Computed values

| Formula | Symmetry | Case | Theory | Remark | Result | observed |
|---|---|---|---|---|---|---|
| Cs2HfS3 | P21/m | -0.75% uniaxial strain along [001] | PBEsol | - | calculated smallest direct gap 1.465 eV | - |
| CdSn3O4 | P4mm, tetragonal | same cell size and shape as MgSn3O4 | LDA | doubtful: the gap is so narrow that the bands may be inverted | average electron effective mass 0.82 m₀ | - |
| InS | - | sheet, +1.2% uniaxial strain along a shortest lattice vector | r2SCAN | - | electron affinity χ 4.3 eV | - |
| wurtzite ZnO | P63mc | +0.75% biaxial strain in the (0001) plane | rigid-ion Morse (force field) | - | strain energy per atom 0.739 meV/atom; ⟨σ∥⟩ (tension positive) 1.337 GPa | - |
| ordered Ga0.5Al0.5N | P3m1, trigonal | uniaxially strained by +2% along [0001], zero transverse strain | PBEsol | - | calculated E_gap 2.5 eV | - |
| Hf9Mn6CoIn14 | Fm-3m, cubic | - | PBE | - | V/N 20 Å^3/atom | - |
| TiPtAl2 | Fm-3m | - | PBE | - | C12 119.7 GPa; C44 76.53 GPa; largest atomic spin magnetic moment 1.360 μB; Poisson's ratio from the Hill-averaged bulk and shear moduli 0.331; longitudinal sound speed in the polycrystalline material 5.115 km s⁻¹; isotropic aggregate VS 2.572 km s⁻¹ | - |
| Hg3S2Se | P3m1, trigonal | - | LDA | without LO-TO splitting | maximum zone-center phonon frequency (no LO-TO splitting) 281 cm⁻¹ | - |
| S | P3221, trigonal | external pressure of 4.5 GPa | PBE+D3(BJ) | - | lowest optical phonon frequency at Γ (imaginary shown as negative) 206.3 cm⁻¹; one-third of the trace of the high-frequency dielectric tensor 10.20; long-wavelength refractive index n∞ averaged over polarisation directions 3.193 | S (amorphous) at ambient pressure: refractive index = 2.02 (at 589 nm) |
| alpha-PbO2 | Pbcn, orthorhombic | (100) in-plane biaxial strain of +1% | PET-OMAD-S+D3(BJ) (machine-learned potential) | without LO-TO splitting | maximum zone-center phonon frequency (no LO-TO splitting) 597 cm⁻¹ | unstrained PbO2 (P42/mnm): highest zone-centre phonon = 653 cm⁻¹ (Raman) |
| InBNSb | R3m, rhombohedral | - | PBEsol | - | C33 214.0 GPa; C44 32.08 GPa | - |
| half-Heusler HfNiSi | - | - | PBEsol | - | C44 94.65 GPa; Poisson's ratio from the Hill-averaged bulk and shear moduli 0.262; longitudinal sound speed in the polycrystalline material 5.596 km s⁻¹; isotropic aggregate VS 3.177 km s⁻¹; Debye temperature from elastic constants 420.9 K | - |